Formula	Symmetry	Case	Method	Remark	Result	measured
chalcopyrite ZnGeP$_{2}$	I$\bar{4}$2d	(001) biaxial strain, ε = -1%	PBEsol	-	ε(0) 13.8	unstrained ZnGeP2 (chalcopyrite, I-42d): static permittivity = 11.48
Al3 As1 In1 P2 Sb1	P1	-	PET-OMat-S (machine-learned potential)	-	polycrystalline longitudinal elastic wave velocity v$_{l}$ 5.390 km s⁻¹; transverse acoustic velocity v$_{T}$ in polycrystalline form 3.051 km s⁻¹; θ$_{D}$ from the mean sound velocity 346.2 K	-
As3 Ba4 O14 Sb1	C2/m	-	SevenNet-l3i5 (machine-learned potential)	-	heat of formation -1.82 eV/atom	-
Na1 S2 Tl1	P$\bar{6}$m2	at the lattice parameters of NaTlSe$_{2}$	PBEsol	-	calculated direct band gap 0.238 eV	-
Au3Al2GaSe6	C2/m	-	WC	-	electron effective mass 0.13 m₀	-
N1 Sc2	P6$_{3}$mc	(11$\bar{2}$0) biaxial strain, ε = +3.6%	LDA	-	electronic density of states near the Fermi level (within about 0.2 eV) 0.960 states/eV per atom; E(ε) − E(0) 26.56 meV per atom; average in-plane stress (tensile positive) 7.470 GPa	-
Al1 Cu4 Sc1 Ti1 Zn1	P4/mmm	-	LAK	-	electronic density of states near the Fermi level (within about 0.2 eV) 0.349 states/eV per atom	-
C2 N2 O2 Sn1	P$\bar{1}$	-	r2SCAN+rVV10	-	D$_{calc}$ 3.196 g/cm³; average nearest-neighbor distance 1.337 Å; cell parameter a 4.143 Å; cell parameter along the b axis 5.321 Å; lattice constant c 9.694 Å; mean radius of the first coordination shell around the oxygen site 1.200 Å	-
Ti3S5O	P31m	-	r2SCAN+D3(BJ)	-	D$_{calc}$ 3.199 g/cm³; average nearest-neighbor distance 2.212 Å; cell parameter a 5.773 Å; lattice constant c 5.753 Å; average nearest-neighbor distance around S (CN = 3) 2.421 Å; average nearest-neighbor distance around O (CN = 3) 1.960 Å	-
As1 Ca2 O7 V1	Cm	+1% strain applied along the [100] axis	r2SCAN	-	cell volume per atom 14.6 Å³ per atom	-
ordered Sn$_{0.5}$Si$_{0.5}$P	I$\bar{4}$2d	-	PET-OMAD-S (machine-learned potential)	-	cell volume per atom 21.1 Å³ per atom	-
Ba1 Si2 Zn2	I4/mmm	-	LDA	-	electronic density of states near the Fermi level (within about 0.2 eV) 0.178 states/eV per atom	-
Ag1 Au3 Li4 S4	C2/m	-	PBEsol	doubtful	electron effective mass 0.49 m₀	-
Pd1 Rh1 Ta2	P4/mmm	-	PBEsol	-	lowest zone-centre optic mode frequency (negative when imaginary) 102.1 cm⁻¹; phonon contribution to the basal-plane electrical resistivity at room temperature 18.63 micro-ohm cm; phonon resistivity ρ$_{ph}$ parallel to c at room temperature 18.37 micro-ohm cm; electron-phonon coupling strength λ 0.623; electron mean free path at room temperature 4.555 nm	-
Cd1 S3 Zn2	R3m	-	HSE06	-	calculated E$_{gap}$ 2.75 eV	-
Ca6 Ga1 In1 O2	Fm$\bar{3}$m	pressure: 2 GPa	HSE06	-	calculated E$_{gap}$ 0.00 eV	-
Al1 Ca3 O1	Pm$\bar{3}$m	+0.5% strain applied along the [110] axis	AM05	doubtful: the k-mesh, or the interpolation on it, may be too coarse	E(ε) − E(0) 0.135 meV per atom; uniaxial stress (tension positive) 0.439 GPa	-
Mg2 Se1 Te3 Zn2	P$\bar{4}$m2	-	PBEsol	-	θ$_{D}$ from the mean sound velocity 203.3 K	-
Cs1 O1 Rb1	F$\bar{4}$3m	-	HSE06	-	strong-absorption edge at α = 10 × 10⁴ cm⁻¹ 3.867 eV; power reflection coefficient at 589 nm 9.339 %; n(589 nm) 1.880; 589 nm extinction coefficient 0.000; n(193 nm) 1.699; 193 nm extinction coefficient 0.519	-
Au1 Pd1 Pt10	C2/m	-	PBEsol	-	average nearest-neighbor distance around Pd (CN = 12) 2.773 Å; average nearest-neighbor distance around Au (CN = 12) 2.785 Å	-
As1 B5 P3 Sb1	R3m	-	PBEsol	-	cell volume per atom 13.1 Å³ per atom	-
Ni1 Ru2 W1	I4/mmm	at the lattice parameters of WCo$_{2}$Ni	HISS	-	net magnetic moment μ 0.39 Bohr magnetons per atom	-
Be1 Te4 Zn3	P$\bar{4}$3m	(001) biaxial strain, ε = +1.5%	BLYP+D3(BJ)-ATM	-	cell volume per atom 26.8 Å³ per atom	-
Cu1 Ni1 O2	C2/m	(001) biaxial strain, ε = -1%	HSE06	doubtful	highest spin moment of any atom 1.656 Bohr magnetons	-
Al4 In1 P2 Sb3	R3m	pressure: 4 GPa	r2SCAN	without LO-TO splitting	top zone-centre optical mode 465 cm⁻¹	-
Al1 Ir1 V6	Pm$\bar{3}$	-	PBEsol	-	electronic density of states near the Fermi level (within about 0.2 eV) 0.936 states/eV per atom; arithmetic mean of the Voigt and Reuss shear moduli 101.4 GPa; isotropic Young's modulus in the Voigt–Reuss–Hill (VRH) scheme 263.0 GPa; elastic stiffness constant C$_{11}$ 383.2 GPa; elastic stiffness constant C$_{12}$ 132.4 GPa; elastic stiffness constant C$_{44}$ 87.88 GPa	-
La2 Ni2 Sn1	Immm	-	PBEsol	-	heat of formation -0.54 eV/atom	-
Al4 As5 B1	R3m	-	PET-OMAD-S (machine-learned potential)	-	lowest zone-centre optic mode frequency (negative when imaginary) 49.41 cm⁻¹	-
Ga4 P4 S1 Zn1	R3m	(11$\bar{2}$0) biaxial strain, ε = +0.5%	r2SCAN	-	cell parameter a 3.860 Å; lattice constant c 47.42 Å; D$_{calc}$ 4.089 g/cm³; average nearest-neighbor distance 2.342 Å; shortest S–neighbor distance in the first coordination shell 2.322 Å; maximum distance from S to its first-shell neighbors 2.399 Å	-
Au1 Ca2 O6 Y1	Fm$\bar{3}$m	-	MACE-MPA-0 (machine-learned potential)	without LO-TO splitting	top zone-centre optical mode 764 cm⁻¹	-
Mo1 P1	P$\bar{6}$m2	-	r2SCAN+D3(BJ)-ATM	-	cell volume per atom 14.3 Å³ per atom	volume = 14.35 Å³/atom (diffraction)
Hg2 Mg1 Te4 Zn1	Pmm2	at the lattice parameters of CdHg$_{2}$ZnTe$_{4}$	MACE-MPA-0 (machine-learned potential)	-	lowest zone-centre optic mode frequency (negative when imaginary) 27.70 cm⁻¹	-